Simulation summary

formula	space group	system	method	remark	result	observed
LiNbO2	P63/mmc	-2% biaxial strain in the (10-10) plane	PET-OMat-S+D3(BJ) (machine-learned potential)	-	strain-induced change in total energy 9.131 meV atom⁻¹; mean in-plane normal stress in the tension-positive convention -7.814 GPa	-
cubic Al1 Y3	Pm-3m	-	GGA-PBEsol	-	DOS within ~0.2 eV of EF 1.193 states/eV per atom; average electron speed at the Fermi level 3.031 10⁵ m/s; Drude plasma energy ħω_p averaged over directions 3.743 eV; product of resistivity and electron mean free path, averaged over directions 12.59 10⁻¹⁶ Ω m²	-
Ag2ZnSiSe3S	Pmn21	-	r²SCAN	-	average high-frequency dielectric constant 6.564; directionally averaged long-wavelength refractive index 2.562	-
K2AgF3	Immm	-	DD-r²SCANH	-	computed electronic band gap 6.98 eV	-
B2 MnPd	Pm-3m	(110)-plane biaxial strain: -2%	LDA	not the ground state	DOS within ~0.2 eV of EF 0.708 states/eV per atom; spin polarisation of the electronic states near the Fermi level -55.88 %; largest single-site spin moment (m_max) 3.650 μ_B; mean in-plane normal stress in the tension-positive convention -6.396 GPa	unstrained MnPd (CuAuI type, P4/mmm): ordered moment 4.4 μB (for Mn, 298 K, neutron diffraction)
rhombohedral KN3 (potassium azide)	R-3m	shear strain of +2.25% between the [1-100] and [11-20] directions	HSE	-	computed electronic band gap 5.44 eV	-
zinc blende boron nitride	-	under uniaxial strain of +3.6% in the [001] direction	GGA-PBEsol	-	mean atomic volume 6.0 Å^3/atom	unstrained BN (F-43m): volume 5.91 Å³/atom (diffraction)
rhombohedral Pb3 S4 Sn1	R-3m	under an applied pressure of 4 GPa	PET-MAD-S 1.6 (machine-learned potential)	without LO-TO splitting	maximum zone-center phonon frequency (no LO-TO splitting) 264 cm⁻¹	-